Simulation summary

| crystal | symmetry | case | functional | EA [eV] | measured |
|---|---|---|---|---|---|
| orthorhombic GeS | Pnma | sheet, 3 layers | PBE0@PBE | 2.98 | GeS (Pnma): electron affinity = 4.11 eV (photoemission ionisation energy minus band gap) |